DFT results

Within GGA-PBE, hcp rhenium in #194 is found to have a volume of 14.9 Å^3/atom. Experiment gives Re (P63/mmc) a volume of 14.71 Å³/atom (diffraction).
Within PET-OMat-S (machine-learned potential), MgCdZn₂O₄ in #6 (+2% biaxial strain in the (100) plane) is found to have a volume of 13.5 Å^3/atom.
Within HSE06@PBE, PbCdSSe in #160 (+3% biaxial strain in the (11-20) plane, other dimensions held) is found to have a computed lowest direct band-gap energy E_dir of 1.420 eV.
SiGe in #194 was studied in TPSS, where its density of states within about 0.2 eV of the Fermi energy equals 0.367 states/eV per atom and its ⟨vF⟩ equals 11.37 10⁵ m/s.
Within MACE-MPA-0 (machine-learned potential), TaWSi2 in P4/mmm is found to have a bulk modulus K of 112 GPa.
Sn₄Pb₉Si₃ in #156 was studied in r²SCAN, where its density of states within about 0.4 eV of the Fermi energy equals 0.226 states/eV per atom.
Within GGA-PBEsol, Ti₃AlC₂ (titanium aluminium carbide 312) in #194 (+1.5% uniaxial strain along [0001]) is found to have a ⟨ε⊥⟩ of -0.232 %.
Within LDA, MnCr₂O₄ (manganese(II) chromite) in #109 is found to have an a-axis length of 5.879 Å, a cell length c of 8.041 Å, a crystal density of 5.327 g/cm3 and a mean nearest-neighbour distance of 1.951 Å. Experimentally, MnCr2O4 (spinel, Fd-3m) has a density of 4.97 g/cm³.
EuMg₂Bi₂ in #164 was studied in PET-OMat-S (machine-learned potential), where its enthalpy of formation equals -0.55 eV/atom.
cubic dirubidium sulfide (-3% biaxial strain in the (001) plane) was studied in GGA-PBEsol, where its energy relative to the unstrained structure equals 8.666 meV atom⁻¹ and its mean in-plane stress (negative in compression) equals -1.245 GPa.
Within GGA-PBEsol, a two-dimensional crystal of PbFI (+0.75% biaxial strain in its plane) is found to have a VBM depth below vacuum of 6.56 eV.
Within PBE+D3(BJ), AlTaCl8 in P2 is found to have an enthalpy of formation of -1.50 eV/atom.
Within GGA-PBEsol, alpha-PbO2-type SnO2 in Pbcn (-2.25% uniaxial strain along [100], other dimensions held) is found to have a static dielectric constant κ of 12.7. In experiments on unstrained SnO2 (cassiterite, P42/mnm), the static permittivity is 14 (natural mineral grains).
Within rev-vdW-DF2, Bi₃SbTe₆ in #6 (+2.4% uniaxial strain along [100], other dimensions held) is found to have an energy relative to the unstrained structure of 4.049 meV atom⁻¹ and a uniaxial tensile stress (negative in compression) of 1.549 GPa.
ZrW2NbC4 in Pmm2 (at 5 GPa) was studied in PET-OMat-S (machine-learned potential), where its volume equals 11.3 Å^3/atom.
Within PET-OMat-S+D3(BJ) (machine-learned potential), WMoS2Se2 in P-6m2 is found to have a volume of 18.7 Å^3/atom.